DFT results

Calculations on a Sb-on-Te substitution (9-fold site) in trigonal TaW$_3$S$_6$Te$_2$ (space group P3m1, No. 156) (1 of 6 replaced) with optB88-vdW yield a density of states N(E) averaged over approximately E$_F$ ± 0.4 eV of 0.200 states/eV per atom.

With rSCAN, we obtain for cubic ZnGeFe$_4$O$_8$ (space group F-43m, No. 216) (remark: doubtful: it includes the strain energy of another functional's geometry) an energy of mixing ΔE$_{mix}$ (reference states: GeFe$_2$O$_4$ and ZnFe$_2$O$_4$, both in space group Fd-3m) of -16.05 meV per atom.

With DFT (PBEsol), we obtain for the (10-11) surface of hexagonal titanium dioxide (space group P6$_2$22, No. 180) (film thickness 7.8 Å) an E$_{vac}$ − E$_{CBM}$ of 4.48 eV. Experiment gives TiO2 (phase not stated) an electron affinity of 4 eV.

With DFT (PBEsol), we obtain for an isolated sheet of ordered SnMg$_{0.5}$Cd$_{0.5}$O$_2$ a unit-cell edge length a of 3.991 Å, an average nearest-neighbour interatomic distance of 2.070 Å, a vertical distance between the top and bottom atoms of 1.765 Å, an average distance from Cd to its 4 nearest neighbors of 2.168 Å and an average distance from Mg to its 4 nearest neighbors of 1.974 Å.

With DFT (PBEsol), we obtain for the (11-20) surface of rhombohedral TiTaCN (space group R3m, No. 160) (film thickness 6.1 Å) a γ$_{surf}$ of 3.30 J m⁻².

Calculations on a neutral vacancy on the S sublattice (site 2 of 2) in rhombohedral ordered ScGa$_{0.5}$Al$_{0.5}$S$_3$ (space group R3, No. 146) (30-atom host supercell) with HSE06 hybrid DFT yield a calculated max. energy gap near E$_F$ of 2.195 eV and a calculated energy separation between the highest filled and lowest empty states of 2.195 eV.

Calculations on orthorhombic ordered FeSe$_{0.125}$S$_{0.125}$Te$_{0.75}$ (space group Amm2, No. 38) with DFT (PBEsol) (remark: doubtful: it includes the strain energy of another functional's geometry) yield an energy of mixing ΔE$_{mix}$ (reference states: Fe$_4$STe$_3$ and Fe$_4$SeTe$_3$, both in space group I4mm) of 2.123 meV per atom.

With DFT (PBE), we obtain for NbV5Sn2 (space group P-4m2) an energy of mixing ΔE$_{mix}$ (reference states: V$_3$Sn and Nb$_3$Sn, both in space group Pm-3n) of 20.53 meV per atom.

Calculations on a Ti-on-Cr substitution in tetragonal NbCrN (space group P4/nmm, No. 129) (1 of 8 replaced) with DFT (PBE) yield a density of states N(E) averaged over approximately E$_F$ ± 0.4 eV of 0.423 states/eV per atom.

With HSE06@PBE, we obtain for hexagonal ordered Ge$_{1.5}$Si$_{1.5}$N$_4$ (space group P-6, No. 174) a calculated max. energy gap near E$_F$ of 4.742 eV and a calculated energy separation between the highest filled and lowest empty states of 4.742 eV.

Calculations on the (100) surface of MoP2 (space group C2/m) (14.9 Å film) with DFT (PBE) yield a calculated energy gap of 0.00 eV. Experiment gives bulk MoP2 (orthorhombic Cmc21) a band gap of 0 eV (metallic, no gap).

With PET-MAD-S 1.6 (machine-learned potential), we obtain for a neutral vacancy on the C sublattice in orthorhombic Ti$_2$CN (space group Pmmn, No. 59) (32-atom host supercell, chemical potentials taken from the elemental phases) a formation energy of 1.24 eV.

Calculations on the (111) surface of AuSn2 (space group Fm-3m) (3.9 Å film) with SevenNet-0 (machine-learned potential) yield a γ$_{surf}$ of 0.26 J m⁻².

With PBE0@PBE, we obtain for an isolated sheet of monoclinic ordered InTe$_{0.25}$Se$_{0.625}$S$_{0.125}$ (space group Pm, No. 6) (layer count 2) a calculated smallest direct gap of 2.225 eV.

With revPBE, we obtain for hexagonal FeRh$_2$Ni (space group P-6m2, No. 187) (remark: doubtful: it includes the strain energy of another functional's geometry) a ΔE$_f$ of 0.14 eV per atom.

With DFT (PBE), we obtain for an O-on-N substitution (site 1 of 6) in trigonal In$_2$AlN$_3$ (space group P3m1, No. 156) (1 of 18 replaced) a unit-cell edge length a of 3.428 Å, a lattice constant c of 16.89 Å, a mean dopant-site bond length (CN = 4) of 2.187 Å and a lattice volume change on a per-atom basis of 0.900 %.

With PBE0, we obtain for the (010) surface of orthorhombic ordered Zr$_{0.25}$Ti$_{0.75}$O$_2$ (space group Cmmm, No. 65) (film thickness 10.0 Å) an E$_{vac}$ − E$_{CBM}$ of 4.82 eV.

Calculations on a Bi-on-Nb substitution in trigonal Ba$_3$ZrNb$_2$O$_9$ (space group P-3m1, No. 164) (doped with 25% bismuth) with DFT (PBE) yield a density of states N(E) averaged over approximately E$_F$ ± 0.4 eV of 0.143 states/eV per atom.

Calculations on tetragonal Pb$_3$GeSe$_4$ (space group I4/mmm, No. 139) with LDA (VWN) (remark: doubtful: it includes the strain energy of another functional's geometry) yield an energy of mixing ΔE$_{mix}$ (reference states: PbSe and GeSe, both in space group I4/mmm) of 41.21 meV per atom.

With PBE+D3, we obtain for the (11-20) surface of rhombohedral ordered Ga$_{0.5}$Al$_{0.5}$Sb (space group R3m, No. 160) (film thickness 8.7 Å) an ionization energy of 4.70 eV.

With DFT (PBE), we obtain for a (001) film of TaC (about 13 Å thick, with Nb for the outermost Ta) a density of states N(E) averaged over approximately E$_F$ ± 0.2 eV of 0.296 states/eV per atom.

With DFT-LDA, we obtain for the (110) surface of In2Si2O7 (space group C2/m) (5.2 Å film) (remark: doubtful: it includes the strain energy of another functional's geometry) a γ$_{surf}$ of 1.35 J m⁻².

Calculations on a neutral vacancy on the O sublattice (site 1 of 4) in orthorhombic ordered Sn$_{0.75}$Ge$_{0.25}$O$_2$ (space group Pmmm, No. 47) (24-atom host supercell) with HSE06@PBE yield a calculated max. energy gap near E$_F$ of 1.966 eV and a calculated energy separation between the highest filled and lowest empty states of 1.966 eV.

With MACE-MPA-0+D3(BJ) (machine-learned potential), we obtain for a S-on-O substitution (site 3 of 6) in trigonal MgCdZn$_4$O$_6$ (space group P3m1, No. 156) (1 of 18 replaced) a substitution energy E$_{sub}$ of 2.07 eV.

With DFT-LDA, we obtain for an isolated sheet of 1T-vanadium ditelluride (layer count 3) a density of states N(E) averaged over approximately E$_F$ ± 0.2 eV of 0.853 states/eV per atom and a max. atomic spin moment m$_s$ of 0.000 μB.

Calculations on a sheet of HfZrS4 (space group C2/m) (3 layers) with PBE0@PBE yield a calculated smallest direct gap of 2.633 eV.

Calculations on a neutral vacancy on the La sublattice in hexagonal lanthana (30-site supercell, μ_O at the O-rich limit) with SevenNet-0 (machine-learned potential) yield a formation energy of 2.97 eV.

With r2SCAN meta-GGA, we obtain for a neutral Mo-on-Ta antisite defect (next to 2 Mo and 6 Ta) in rhombohedral TaMo (space group R-3m, No. 166) (32-atom host supercell) a density of states N(E) averaged over approximately E$_F$ ± 0.4 eV of 0.714 states/eV per atom.

With DFT (PBEsol), we obtain for tetragonal ZrCuSiAs (space group P4/nmm, No. 129) a ΔE$_f$ of -0.69 eV per atom.

Calculations on a (10-10) film of ZnTe (about 11 Å thick, with S for the outermost Te) with PBE+D3 yield an ionization energy of 5.51 eV.

With r2SCAN meta-GGA, we obtain for the (010) surface of monoclinic GeSiN$_2$O (space group Cm, No. 8) (film thickness 7.5 Å) a calculated smallest direct gap of 2.186 eV.

Calculations on monoclinic Co$_3$Al$_8$ (space group C2/m, No. 12) with PET-OMat-S (machine-learned potential) yield an atomic volume of 13.5 Å³ per atom.